Computed values

YMn2C2 (space group I4/mmm), spins alternating (100) planes by LDA => net moment 0.00 μB per atom
rhombohedral CsTmO2 (space group R-3m) by HSEsol => calculated band gap 0.00 eV
tetragonal CaScSn6 (space group P4/mmm) by PBEsol => density of states within about 0.2 eV of the Fermi level 0.432 states/eV per atom
hexagonal WSi2 (space group P6222), -0.8% [1-100] uniaxial strain by mBJ (remark: doubtful: the gap is so narrow that the bands may be crossed or inverted) => calculated smallest direct gap 0.729 eV
orthorhombic In2O3 (space group Pnma) by r2SCAN => volume 11.9 Å³ per atom [lab value: In2O3 (R-3c): volume 12.61 Å³/atom (diffraction)]
Ba2IrO4 (space group I4/mmm), on the lattice of Sr2IrO4 by LDA => density of states within about 0.2 eV of the Fermi level 0.425 states/eV per atom
tetragonal KFe2S2 (space group I4/mmm) by PBEsol+DMFT => calculated band gap 0.00 eV
rhombohedral LaTlSeTe (space group R3m) by PET-OMat-S (machine-learned potential) => lowest optical phonon at the zone centre (negative if imaginary) 39.21 cm⁻¹
tetragonal BeCu2ZrS4 (space group I-42m) by B3LYP => calculated band gap 2.59 eV
zinc-blende BN by r2SCAN => onset of strong absorption (10 per μm) 9.544 eV, reflectance at 589 nm 12.73 %, refractive index at 589 nm 2.110, extinction coefficient at 589 nm 0.000, refractive index at 193 nm 2.335, extinction coefficient at 193 nm 0.000 [lab value: refractive index 2.1 (300 K, infrared)]
Hf2ZrSe6 (space group R-3) by rMS-RPBEl => calculated band gap 0.57 eV
NbMo (space group C2/m) by HSEsol => calculated band gap 0.00 eV
monoclinic C4H5N2O3P (space group P21/c), pressurized to 2 GPa by LDA (remark: doubtful) => hole mass (harmonic mean over directions) 2.486 m_e
tetragonal Sb2InSn (space group P4/mmm) by PBEsol => shear modulus (Hill average) 23.76 GPa, Young's modulus (Hill average) 62.83 GPa, elastic constant C11 92.38 GPa, elastic constant C12 64.01 GPa, elastic constant C13 19.14 GPa, elastic constant C33 141.2 GPa
tetragonal Sc2IrCo (space group I41/amd) by PET-OMat-S (machine-learned potential) => energy of formation -0.70 eV per atom
orthorhombic In5N2Sb3 (space group Imm2), pressurized to 1 GPa by PBEsol => density of states within about 0.2 eV of the Fermi level 0.269 states/eV per atom
orthorhombic K8NaLi3As4 (space group Imm2) by PBEsol => hole mass (harmonic mean over directions) 0.685 m_e
tetragonal TaCoCu2Al4 (space group P4/mmm) by PBEsol => volume 13.6 Å³ per atom
cubic Cs2RbInF6 (space group Fm-3m) by BLYP => volume 22.4 Å³ per atom
monoclinic SrTaH7 (space group P21/m) by HSE06 => calculated smallest direct gap 2.661 eV
trigonal Na2MoF6 (space group P-31m), -0.75% biaxial strain parallel to (10-10) by PBEsol => density of states within about 0.2 eV of the Fermi level 0.885 states/eV per atom, spin polarisation near the Fermi level 100 %, largest spin moment on one atom 1.687 μB
rhombohedral RbBiCl6 (space group R-3m) by PBEsol => volume 33.3 Å³ per atom
trigonal Hf3TiSe5Te3 (space group P3m1) by r2SCAN+D3(BJ) => density of states within about 0.4 eV of the Fermi level 0.254 states/eV per atom
trigonal Ag2CeN2 (space group P-3m1), -2.4% biaxial strain parallel to (0001) by r2SCAN => lattice constant a 3.543 Å, lattice constant c 6.866 Å, density 8.540 g/cm³, mean distance to the nearest neighbour 2.387 Å, shortest distance from N to its first shell of neighbours 2.369 Å, longest distance from N to its first shell of neighbours 2.415 Å